Computed values

crystal	symmetry	theory	remark	result	experiment
Ba-I	-	r2SCAN+rVV10	-	mean atomic volume 62.7 Å^3/atom	volume = 62.50 Å³/atom (5 K, diffraction)
AlNaSTe	No. 15	r2SCAN+rVV10	-	enthalpy of formation -1.07 eV/atom	-
Cu2HgGeSeS3	Cm	hybrid DFT (HSE06)	-	computed band gap 0.94 eV	-
CaO8S2Sr	No. 38	hybrid DFT (HSE06)	-	computed band gap 7.93 eV	-
tetragonal CaSi2	-	DFT (r2SCAN)	-	mean atomic volume 20.4 Å^3/atom	CaSi2 (P-3m1): volume = 22.25 Å³/atom (diffraction)
InNa3Te2	No. 224	r2SCAN+rVV10	-	enthalpy of formation -0.80 eV/atom	-
Ge8O30Ta2Zn9	No. 146	NEVPT2	-	Ni²⁺ ³A_2 → ³T_2 transition energy 1.33 eV; ³T1(F) crystal-field transition energy of divalent nickel 2.21 eV; ligand-field excitation energy to the ³T_1(P) state of nickel(II) 3.74 eV	-
h-InO3Y	-	DFT (r2SCAN)	without LO-TO splitting	highest-frequency Γ mode without LO–TO splitting 640 cm^-1	highest zone-centre phonon = 611 cm⁻¹ (powder, 295 K, Raman)